{"formula": "rhombohedral Ca₃Ni₇SiGe", "sg": "R3m, #160", "xc": "r2SCAN meta-GGA", "v_t (polycrystal) [km s⁻¹]": 2.981, "Θ_D (elastic) [K]": 403.0}
{"formula": "tetragonal La₂Mn₂O₃Se₂(100) surface", "sg": "I4/mmm, #139", "case": "t_film = 6.0 Å", "xc": "SevenNet-l3i5 (machine-learned potential)", "remark": "not the ground state", "surface energy σ [J m⁻²]": 0.7}
{"formula": "monoclinic Ag₂Al₂Se₃Te", "sg": "C2, #5", "case": "Sb on the Te site (Sb_Te), 1 out of 4", "xc": "r2SCAN meta-GGA", "substitutional energy [eV]": 1.6}
{"formula": "tetragonal IrCoPtAl", "sg": "P4mm, #99", "xc": "r2SCAN meta-GGA", "volume per atom [Å³/atom]": 14}
{"formula": "orthorhombic Ga₆P₂As₃Sb", "sg": "Pmm2, #25", "case": "neutral P monovacancy (V_P), simulation box of 24 atoms", "xc": "HSE06 hybrid DFT", "remark": "doubtful", "total magnetic moment per cell [Bohr magnetons]": 0.000, "maximum local spin moment [Bohr magnetons]": 0.000}
{"formula": "tetragonal Ni₅GaAs", "sg": "P4/mmm, #123", "xc": "HSE06 hybrid DFT", "density of states N(E) averaged over approximately E_F ± 0.4 eV [states/eV per atom]": 0.161}
{"formula": "Sc2HfPd3Ge3", "sg": "Amm2", "xc": "PET-MAD-S 1.6 (machine-learned potential)", "volume per atom [Å³/atom]": 17}
{"formula": "rhombohedral BaSrSe₂O₈", "sg": "R3̄, #148", "xc": "HSE06 hybrid DFT", "calculated widest gap in the density of states around E_F [eV]": 6.148, "calculated HOMO-LUMO energy gap ΔE_HL [eV]": 6.148}
{"formula": "BaNiGe", "sg": "Cmce", "case": "(001) surface, 7.7 Å film", "xc": "optPBE-vdW", "remark": "doubtful: it includes the strain energy of another functional's geometry", "surface energy σ [J m⁻²]": 1.0}
{"formula": "tetragonal ordered W₀.₅Mo₀.₅Pt₂", "sg": "P4/mmm, #123", "xc": "SCAN+rVV10", "remark": "doubtful: it includes the strain energy of another functional's geometry", "heat of formation [eV atom⁻¹]": -0.4}
{"formula": "Ti2MnIn", "sg": "P4/mmm", "case": "(110) surface, 4.3 Å film", "xc": "HSE06 hybrid DFT", "calculated bandgap energy [eV]": 0.0}
{"formula": "ScTi2Ru3", "sg": "P4/mmm", "xc": "mBEEF", "remark": "doubtful: it includes the strain energy of another functional's geometry", "heat of formation [eV atom⁻¹]": -0.8}
{"formula": "orthorhombic CuAgCr₂Sn₂Se₈", "sg": "Imm2, #44", "xc": "r2SCAN meta-GGA", "mean nearest-neighbour (NN) distance of silver for a coordination number of 4 [Å]": 2.564}
{"formula": "SrPdF6", "sg": "R-3", "case": "neutral Sr vacancy, 32-atom cell, from the pure elements", "xc": "WC", "remark": "doubtful: it includes the strain energy of another functional's geometry", "energy of formation [eV]": 12.9}
{"formula": "monoclinic CoCuAl(100) surface", "sg": "P2₁/m, #11", "case": "t_film = 11.5 Å", "xc": "DFT-LDA", "magnetization M [μB per atom]": 0.4}
{"formula": "monoclinic Hf₆TiC₅N₂", "sg": "Cm, #8", "case": "neutral C monovacancy (V_C) (site 1 of 5), simulation box of 42 atoms", "xc": "r2SCAN+rVV10", "remark": "doubtful: the average over energy may be far from the value at the Fermi level itself, and can even change the other way", "density of states N(E) averaged over approximately E_F ± 0.4 eV [states/eV per atom]": 0.188}
{"formula": "tetragonal CrRu₂Zn", "sg": "P4/mmm, #123", "xc": "r2SCAN meta-GGA", "volume per atom [Å³/atom]": 13}
{"formula": "Cu2ZnGa2Se3S2", "sg": "Cm", "xc": "DFT (PBEsol)", "heat of formation [eV atom⁻¹]": -0.6}
{"formula": "TiPd", "case": "film, in (010) orientation,, around 11 Å in thickness, indices relative to the ordered structure's axes, outermost Pd exchanged for Pt", "xc": "DFT (PBEsol)", "density of states N(E) averaged over approximately E_F ± 0.2 eV [states/eV per atom]": 1.271}
{"formula": "hexagonal CoFe", "sg": "P6̄m2, #187", "observed": "CoFe (Pm-3m): volume 11.66 Å³/atom (diffraction)", "xc": "MEAM (force field)", "volume per atom [Å³/atom]": 11}
{"formula": "trigonal Ag₂Cr₂TiSe₆(101̄0) surface", "sg": "P3̄1m, #162", "case": "t_film = 10.8 Å", "xc": "r2SCAN meta-GGA", "ionization potential (IP) [eV]": 5.3}
{"formula": "cubic Ti₃Te", "sg": "Pm3̄n, #223", "case": "neutral Te monovacancy (V_Te), titanium-rich, 32 atoms/cell", "xc": "SOGGA", "remark": "doubtful: it includes the strain energy of another functional's geometry", "energy of formation [eV]": 3.3}
{"formula": "Pb3O4", "sg": "P42/mbc", "case": "Cd substituting for Pb (3-fold site), 1 in 12", "observed": "undoped Pb3O4 (red lead, P42/mbc): band gap 2.14 eV", "xc": "DD-RSH-CAM", "calculated widest gap in the density of states around E_F [eV]": 3.068, "calculated HOMO-LUMO energy gap ΔE_HL [eV]": 3.068}
{"formula": "orthorhombic Pd₈AuSn₂", "sg": "Immm, #71", "xc": "DFT (PBEsol)", "volume per atom [Å³/atom]": 16}